Calculated properties

[PBEsol] TiS2, sheet, on the lattice of TiSe2: calculated smallest direct gap = 0.439 eV
[HSEsol] tetragonal sodium vanadium nitride (Na₃V₆N₁₁) (space group P4bm), under an applied pressure of 5 GPa: calculated smallest direct gap = 2.041 eV
[PBE] monoclinic yttrium niobium oxide (YNbO₄) (space group P2/c), (001)-plane biaxial strain: +2.4%: calculated smallest direct gap = 3.704 eV; vs measured: unstrained YNbO4 (C2/c): band gap = 4.4 eV (transmittance)
[r²SCAN] monoclinic AsB₆P₅ (space group Cm): calculated smallest direct gap = 1.397 eV
[GW (G₀W₀@PBE)] wurtzite AsGa: calculated smallest direct gap = 0.907 eV; vs measured: AsGa (F-43m): band gap = 1.43 eV (bulk)
[PW91] orthorhombic BaIPPb (space group Pmm2) (remark: doubtful: the gap is so narrow that the bands may be crossed or inverted): calculated smallest direct gap = 0.838 eV
[HSE06] rhombohedral bismuth telluride (Bi₂Te₃) (space group R3̄m): calculated smallest direct gap = 0.567 eV; vs measured: smallest direct gap = 0.18 eV
[PBE] monoclinic hafnium zirconium sulfide (Hf₃Zr₂S₁₀) (space group C2/m), uniaxial [010] strain of +1%: calculated smallest direct gap = 0.972 eV
[LDA] Sn2ZrTiO6 (space group Pmm2): calculated smallest direct gap = 1.553 eV
[rVV10] GeY3SbS7 (space group P3m1), on the lattice of GeBi3SbS7: calculated smallest direct gap = 1.234 eV
[revTPSS] trigonal zinc sulfide (ZnS) (space group P3m1): calculated smallest direct gap = 2.368 eV; vs measured: ZnS (zincblende, F-43m): band gap = 3.85 eV (19 K, measured value quoted from literature)
[GLLB-SC] cubic O₃SrTi (space group Pm3̄m): calculated smallest direct gap = 4.148 eV; vs measured: smallest direct gap = 3.75 eV (cubic perovskite)
[HSE03] trigonal zirconium titanium oxide (ZrTiO₄) (space group P3̄m1): calculated smallest direct gap = 4.786 eV; vs measured: ZrTiO4 (alloy, Pbcn): band gap = 3.65 eV (diffuse reflectance at room temperature)
[GW (G₀W₀@LDA)] cubic calcium titanium oxide (CaTiO₃) (space group Pm3̄m), in the CaZrO₃ lattice: calculated smallest direct gap = 3.322 eV; vs measured: unstrained CaTiO3 (orthorhombic perovskite, Pnma): smallest direct gap = 3.5 eV (Gamma-Gamma, approximate)
[PBE] tetragonal strontium titanium zirconium oxide (Sr₂TiZrO₆) (space group P4/mmm), under an applied pressure of 2 GPa: calculated smallest direct gap = 2.546 eV
[GW (G₀W₀@PBE)] tetragonal scandium aluminum nitride (ScAlN₂) (space group P4/mmm), biaxially strained by +2% in the (110) plane, cell otherwise fixed: calculated smallest direct gap = 1.769 eV
[PBE+D4] LiBr, sheet, +3.2% biaxial strain in its plane: calculated smallest direct gap = 5.301 eV
[HSE06@PBE] tetragonal zinc gallium aluminum selenide (ZnGaAlSe₄) (space group I4̄), under an applied pressure of 2 GPa: calculated smallest direct gap = 3.017 eV
[r²SCAN] trigonal Hf₅S₂Se₈ (space group P3̄m1), ordering with P3̄m1 symmetry, 20% of pairs unlike: calculated smallest direct gap = 1.491 eV
[HSE06] Sc2GaN3 (space group P-3m1), -2.25% biaxial strain in the (0001) plane: calculated smallest direct gap = 3.017 eV
[r2SCAN0] BiSbSe3 (space group Pnma): calculated smallest direct gap = 2.032 eV
[PBE0@PBE] hexagonal GeSb₄Te₇ (space group P3̄m1) (remark: doubtful: the step to a band edge, which was taken from another method's bands, may not hold here): calculated smallest direct gap = 0.725 eV
[HSE06@PBE] monoclinic LiNaP₂Se₄ (space group Cm), in the NaLiAs₂Se₄ lattice: calculated smallest direct gap = 0.566 eV
[HSE06] orthorhombic cesium niobium oxide (CsNbO₃) (space group Amm2): calculated smallest direct gap = 5.774 eV